{"formula": "MgZnCdHgSe4", "sg": "I-4", "xc": "HSE06", "volume [Å³ per atom]": 26.9}
{"formula": "N", "sg": "C222_1", "case": "external pressure of 3 GPa", "xc": "MACE-MPA-0+D3(BJ) (machine-learned potential)", "volume [Å³ per atom]": 17.6}
{"formula": "Zr2GeC", "sg": "R3m", "xc": "GGA-PBEsol", "volume [Å³ per atom]": 16.1}
{"formula": "PdSe2", "sg": "P2_1/c", "xc": "rVV10", "volume [Å³ per atom]": 22.7, "experimental value": "PdSe2 (Pbca): volume 21.20 Å³/atom (diffraction)"}
{"formula": "VRuIrGa", "sg": "F-43m", "xc": "LDA", "volume [Å³ per atom]": 13.1}
{"formula": "GaAl3SbAs3", "sg": "Pmm2", "xc": "PET-MAD-S 1.6 (machine-learned potential)", "volume [Å³ per atom]": 24.4}
{"formula": "Al", "sg": "R-3m", "xc": "r2SCAN+SOC", "volume [Å³ per atom]": 23.4, "experimental value": "Al (Fm-3m): volume 16.60 Å³/atom (diffraction)"}
{"formula": "Ag2In2SSe3", "sg": "C2", "xc": "r2SCAN+rVV10", "volume [Å³ per atom]": 26.4}
{"formula": "Sc2S", "sg": "P63/mmc", "xc": "r²SCAN", "volume [Å³ per atom]": 21.0}
{"formula": "HP1-SiS2", "case": "uniaxially strained by +0.8% along [010]", "xc": "PET-OMat-S+D3(BJ) (machine-learned potential)", "volume [Å³ per atom]": 22.3, "experimental value": "unstrained SiS2 (I-42d): volume 21.34 Å³/atom (diffraction)"}
{"formula": "BiSbOS2", "sg": "P4/nmm", "case": "-1.5% biaxial strain in the (001) plane", "xc": "r2SCAN+D3(BJ)", "volume [Å³ per atom]": 20.3}
{"formula": "ThNI", "sg": "P4/nmm", "xc": "LDA+SOC", "volume [Å³ per atom]": 24.6}
{"formula": "InGaTe2", "sg": "I4/mcm", "case": "-1% uniaxial strain along [100]", "xc": "Hartree-Fock+SOC", "volume [Å³ per atom]": 38.3}
{"formula": "AsFCl2", "sg": "Cm", "case": "external pressure of 4.5 GPa", "xc": "LDA", "volume [Å³ per atom]": 18.6}
{"formula": "magnesiocoulsonite (MgV2O4)", "xc": "GGA-PBEsol", "remark": "not the ground state", "volume [Å³ per atom]": 10.4, "experimental value": "volume 10.66 Å³/atom (diffraction)"}
{"formula": "LiYS2", "sg": "I41/amd", "xc": "SCAN", "volume [Å³ per atom]": 20.5}
{"formula": "K2SrO2", "sg": "P-3m1", "xc": "SevenNet-l3i5 (machine-learned potential)", "remark": "doubtful: it relaxed to a cell whose proportions differ from the given one's by over 8%", "volume [Å³ per atom]": 25.9}
{"formula": "Al8P4As3Sb", "sg": "P3m1", "xc": "r²SCAN", "volume [Å³ per atom]": 22.4}
{"formula": "Cd2Hg2SeS2Te", "sg": "Pm", "case": "uniaxially strained by +2% along [010]", "xc": "SG4", "volume [Å³ per atom]": 28.3}
{"formula": "Mo2RhNi", "sg": "Pmmm", "xc": "GGA-PBEsol", "volume [Å³ per atom]": 13.5}
{"formula": "HfVGe2", "sg": "Imm2", "xc": "HSE06", "remark": "doubtful: it relaxed to a cell whose proportions differ from the given one's by over 8%", "volume [Å³ per atom]": 17.7}
{"formula": "MnCo2Sn3", "sg": "Cmmm", "case": "+1% biaxial strain parallel to (100)", "xc": "r²SCAN", "volume [Å³ per atom]": 18.0}
{"formula": "TaNbRu3", "sg": "Cmcm", "xc": "HSE06", "volume [Å³ per atom]": 15.5}
{"formula": "YZn", "sg": "Cmcm", "xc": "PET-OMat-S (machine-learned potential)", "volume [Å³ per atom]": 23.5, "experimental value": "YZn (Pm-3m): volume 22.56 Å³/atom (diffraction)"}
{"formula": "LiHg2TlTe2Se2", "sg": "C2", "xc": "GGA-PBEsol", "volume [Å³ per atom]": 30.6}
{"formula": "CsKAg2O4", "sg": "C2", "case": "-2% biaxial strain parallel to (001)", "xc": "SevenNet-l3i5 (machine-learned potential)", "volume [Å³ per atom]": 22.9}
{"formula": "HfZrNi4B4", "sg": "Cmmm", "xc": "HSE12s", "volume [Å³ per atom]": 10.1}
{"formula": "MgPt2Ga", "sg": "I4/mmm", "xc": "mBEEF", "volume [Å³ per atom]": 14.5}
{"formula": "Rb2BaSrI6", "sg": "R3", "xc": "SCAN+rVV10", "volume [Å³ per atom]": 51.4}
{"formula": "VAl", "sg": "Cmmm", "xc": "LAK", "volume [Å³ per atom]": 14.4}
{"formula": "MgHgO2", "sg": "R-3m", "xc": "MS0", "volume [Å³ per atom]": 13.4}
{"formula": "Rb4I3BrF4", "sg": "Amm2", "xc": "GGA-PBEsol", "volume [Å³ per atom]": 28.8}